Calculated properties

Calculations on Mg4Mn3Ga3 in Cmcm with DFT (r2SCAN) yield an atomic volume of 17.6 Å^3/atom.

Calculations on Ba5C2F2 in Cm with DFT (r2SCAN) yield an atomic volume of 36.3 Å^3/atom.

Calculations on WMo6Re2C9 in P-6m2 with DFT (r2SCAN) yield an atomic volume of 10.3 Å^3/atom.

Calculations on Gd2PdAuSe5 in P21/c with r2SCAN+rVV10 yield an atomic volume of 21.8 Å^3/atom.

Calculations on Bi4O5S in C2/c with r2SCAN+rVV10 yield an atomic volume of 18.2 Å^3/atom.

Calculations on Zn4SiN4 in I-4 with DFT (r2SCAN) yield an atomic volume of 13.1 Å^3/atom.

Calculations on Y2Mn2O5 in C2/m with r2SCAN+U yield an atomic volume of 14.5 Å^3/atom.

With r2SCAN+rVV10, we obtain for ZnNi3S4 in R3m an atomic volume of 14.8 Å^3/atom.

With DFT (r2SCAN), we obtain for CrAgGe2 in P21 an atomic volume of 17.0 Å^3/atom.

With hybrid DFT (HSE06), we obtain for Hf2NbO6 in P21/c an atomic volume of 11.3 Å^3/atom.

With DFT (r2SCAN), we obtain for K2MnAgH6 in Fm-3m an atomic volume of 12.1 Å^3/atom.

With r2SCAN+rVV10, we obtain for ZnRh2SiS6 in Cm an atomic volume of 17.5 Å^3/atom.

With r2SCAN+rVV10, we obtain for AuSnBO4 in P1 an atomic volume of 11.9 Å^3/atom.

With r2SCAN+U, we obtain for Cu2GaO4 in Imma an atomic volume of 10.1 Å^3/atom.

When CsGeI3 (R3m) is measured, the volume is 42.79 Å³/atom (293 K, diffraction). With DFT (r2SCAN), we obtain for CsGeI3 in P212121 an atomic volume of 44.2 Å^3/atom.

Calculations on Al2RhO5 in P21/c with DFT (r2SCAN) yield an atomic volume of 9.2 Å^3/atom.